{"formula": "ZnGeCl₆", "case": "nanosheet", "xc": "HSE06@PBE", "calculated band gap [eV]": 3.89}
{"formula": "tetragonal NiAuO₂", "sg": "P4̄m2, tetragonal", "case": "Cl dopant on an O site (next to 4 Ni), with 25% chlorine", "xc": "PBEsol", "lattice constant a [Å]": 3.136, "lattice constant c [Å]": 11.23, "mean distance from the doped site to its 4 nearest neighbours [Å]": 2.252, "change in volume per atom [%]": 17.05}
{"formula": "L12 La3In", "sg": "Pm-3m", "case": "(111) surface, 8.8 Å film", "xc": "PBE", "work function [eV]": 3.06}
{"formula": "trigonal Al₃Pt₂", "sg": "P3̄m1, trigonal", "case": "Ge dopant on an Al site (11-fold site), 1 of 18 replaced", "xc": "r2SCAN", "lattice constant a [Å]": 4.211, "lattice constant c [Å]": 5.191, "mean distance from the doped site to its 11 nearest neighbours [Å]": 2.820, "change in volume per atom [%]": 0.203}
{"formula": "GeSi3O8", "sg": "Cmmm", "case": "neutral Si vacancy (site 2 of 2), 24-atom cell", "xc": "rSCAN", "net spin moment of the cell [μB]": 3.969, "largest spin moment on one atom [μB]": 0.365}
{"formula": "MoSi2-type Ti2Pd", "sg": "I4/mmm", "xc": "PBEsol", "density of states within about 0.2 eV of the Fermi level [states/eV per atom]": 0.619, "mean Fermi velocity [10⁵ m/s]": 4.235}
{"formula": "tetragonal RuTiGe", "sg": "P4/nmm, tetragonal", "case": "Si dopant on a Ge site, 1 of 8 replaced", "xc": "vdW-DF-cx", "remark": "doubtful: it includes the strain energy of another functional's geometry", "substitution energy [eV]": -0.22}
{"formula": "hexagonal nickel selenide", "xc": "PBE", "remark": "doubtful: it includes the strain energy of another functional's geometry", "formation energy [eV/atom]": -0.20, "experimental value": "NiSe (phase not stated): formation enthalpy = -14.1 kcal/mol (298 K)"}
{"formula": "hexagonal AcBa₃", "sg": "P6₃/mmc, hexagonal", "case": "La dopant on a Ba site, 1 of 18 replaced", "xc": "r2SCAN", "lattice constant c [Å]": 6.949, "mean distance from the doped site to its 12 nearest neighbours [Å]": 4.192, "change in volume per atom [%]": -2.320}
{"formula": "orthorhombic barium disulfide (BaS₂)", "sg": "Cmcm, orthorhombic", "case": "(001)-oriented surface, d_slab = 12.0 Å", "xc": "PBEsol", "ionization potential [eV]": 3.83}
{"formula": "(111) cubic strontium fluoride surface", "sg": "Fm3̄m, cubic", "case": "d_slab = 16.9 Å", "xc": "rev-vdW-DF2", "ionization potential [eV]": 7.86, "experimental value": "SrF2 (Fm-3m): ionisation energy = 10.96 eV (printed as work function, counted from valence band top)"}
{"formula": "NiBr2", "sg": "R-3m", "case": "sheet, 2 layers", "xc": "r2SCAN+rVV10", "largest spin moment on one atom [μB]": 1.537}
{"formula": "LaMnSi2", "sg": "Cmcm", "case": "neutral La vacancy, 32-atom cell", "xc": "LAK", "density of states within about 0.4 eV of the Fermi level [states/eV per atom]": 0.505, "spin polarisation near the Fermi level [%]": -12.81, "net spin moment of the cell [μB]": 24.19, "largest spin moment on one atom [μB]": 3.267}
{"formula": "(110) NaCl-type magnesium telluride surface", "case": "d_slab = 8.4 Å", "xc": "r2SCAN", "mean distance to the nearest neighbour [Å]": 2.781, "distance between the film's outermost nuclei [Å]": 6.750, "shortest distance between two atoms [Å]": 2.754}
{"formula": "cubic gallane (GaH₃)", "sg": "Fd3̄m, cubic", "xc": "PBE", "remark": "doubtful", "volume [Å³/atom]": 12.6}
{"formula": "tetragonal AlGaCoRu", "sg": "P4mm, tetragonal", "xc": "RPBE", "density of states within about 0.2 eV of the Fermi level [states/eV per atom]": 0.596, "mean Fermi velocity [10⁵ m/s]": 3.576}
{"formula": "WSSe", "case": "neutral vacancy on the W sublattice in a sheet, cell size N_atoms = 36", "xc": "rev-vdW-DF2", "remark": "doubtful", "ionization potential [eV]": 4.98}
{"formula": "Fe5CoNi4", "sg": "P2/m", "case": "(110) surface, 4.3 Å film", "xc": "PBEsol", "work function [eV]": 4.62}
{"formula": "rhombohedral TiSi₃C₄", "sg": "R3m, rhombohedral", "case": "neutral vacancy on the C sublattice (site 1 of 4), cell size N_atoms = 32", "xc": "PBE", "remark": "doubtful: the moment doesn't fit the electron count, so bands are partly filled on this k-mesh", "net spin moment of the cell [μB]": 0.625, "largest spin moment on one atom [μB]": 0.084}
{"formula": "B2AsSb", "sg": "R3m", "case": "(11-20) surface, 3.5 Å film", "xc": "r2SCAN", "ionization potential [eV]": 5.33}
{"formula": "(112̄0) rhombohedral Ga₂In₃As₃Sb₂ surface", "sg": "R3m, rhombohedral", "case": "d_slab = 6.5 Å", "xc": "r2SCAN", "ionization potential [eV]": 5.02}
{"formula": "chalcopyrite copper indium sulfide", "sg": "I4̄2d, tetragonal", "xc": "WC", "remark": "doubtful: the gap is so narrow that the bands may be crossed or inverted", "calculated smallest direct gap [eV]": 0.129, "experimental value": "band gap = 1.5 eV (chalcopyrite)"}
{"formula": "MgGeP2", "sg": "Pna21", "case": "(010) surface, 12.2 Å film", "xc": "PBE", "surface energy [J/m2]": 0.58}
{"formula": "tetragonal Ca₄PSbO", "sg": "I4mm, tetragonal", "case": "neutral vacancy on the Ca sublattice (6-fold site), cell size N_atoms = 35", "xc": "PBE", "calculated widest gap near the Fermi level [eV]": 1.294, "calculated gap between filled and empty levels [eV]": 0.000}
{"formula": "monoclinic molybdenum tetraphosphide (MoP₄)", "sg": "C2/c, monoclinic", "case": "(001)-oriented surface, d_slab = 8.1 Å", "xc": "PBE", "work function [eV]": 4.79}
{"formula": "Ga2PAs", "sg": "C2/m", "case": "(001) surface, 20.0 Å film", "xc": "PBE+D3(BJ)", "remark": "doubtful: it includes the strain energy of another functional's geometry", "surface energy [J/m2]": 1.09}
{"formula": "OsRuAl4", "sg": "C2/m", "xc": "PBEsol", "volume [Å³/atom]": 13.7}
{"formula": "monoclinic Pt₃S₂Se₄", "sg": "C2/m, monoclinic", "case": "Sb dopant on a S site, 1 of 6 replaced", "xc": "PBE+D3(BJ)", "lattice constant a [Å]": 11.58, "lattice constant b [Å]": 3.736, "lattice constant c [Å]": 8.050, "mean distance from the doped site to its 3 nearest neighbours [Å]": 2.630, "change in volume per atom [%]": 1.614}
{"formula": "RbCsI₂", "case": "(112̄0) slab, ~11 Å thick ({110} of the parent cubic lattice), outermost Rb replaced by Tl", "xc": "LDA", "ionization potential [eV]": 5.57}
{"formula": "orthorhombic GeS", "sg": "Pnma", "case": "sheet, 2 layers", "xc": "PBE0@PBE", "calculated band gap [eV]": 2.76, "experimental value": "GeS (Pnma): band gap = 1.6 eV (nanostructure, 60 layers, absorption edge)"}
{"formula": "trigonal Nb₂CN", "sg": "P3̄m1, trigonal", "case": "Ta dopant on a Nb site, +2% biaxial strain in the (0001) plane, 1/18 doping", "xc": "PBEsol", "substitution energy [eV]": 0.06}
{"formula": "(100) alpha-LiFeO2-type lithium indium oxide surface", "case": "d_slab = 8.7 Å", "xc": "PBE+rVV10L", "remark": "doubtful: it includes the strain energy of another functional's geometry", "surface energy [J/m2]": 0.83}